Calculated properties

[r²SCAN+rVV10] GeTe (Pnma): cell volume per atom = 28.3 Å³ per atom [measured: GeTe (Fm-3m): volume 27.16 Å³/atom (diffraction)]
[r²SCAN+rVV10] orthorhombic Pb2HCl5 (Cmcm, #63): cell volume per atom = 32.0 Å³ per atom
[r²SCAN+rVV10] HgMgS (63.6% Hg) (F-43m, #216), statistically disordered mixed crystal: cell volume per atom = 24.4 Å³ per atom
[DFT-r2SCAN] Co0.746Rh0.254 (Fm-3m), random alloy: cell volume per atom = 11.8 Å³ per atom
[r²SCAN+rVV10] rhombohedral NaSn2As2 (R-3m, #166): cell volume per atom = 25.4 Å³ per atom [measured: volume 25.55 Å³/atom (diffraction)]
[DFT-r2SCAN] LiNb0.75Ta0.25O3 (R3c, #161), statistically disordered mixed crystal: cell volume per atom = 10.6 Å³ per atom
[DFT-r2SCAN] monoclinic CoV2Se4 (C2/m, #12): cell volume per atom = 18.9 Å³ per atom
[DFT-r2SCAN] SrPt0.5Cu1.5Sb2 (P4/nmm), random alloy (remark: The cell didn't keep the structure that is given, since the atoms of one kind of site moved 0.24 Å together, so its values are those of a distorted form): cell volume per atom = 22.7 Å³ per atom
[DFT-r2SCAN] rhombohedral Sc2N (R-3m, #166): cell volume per atom = 16.1 Å³ per atom
[r²SCAN+rVV10] Mg0.25Mn0.75Se (P63mc), random alloy: cell volume per atom = 25.1 Å³ per atom
[DFT-r2SCAN] Ti3.75Sc1.25Ge4 (Pnma, #62), statistically disordered mixed crystal: cell volume per atom = 16.8 Å³ per atom
[r²SCAN+rVV10] SrIrSi (P4/nmm): cell volume per atom = 24.1 Å³ per atom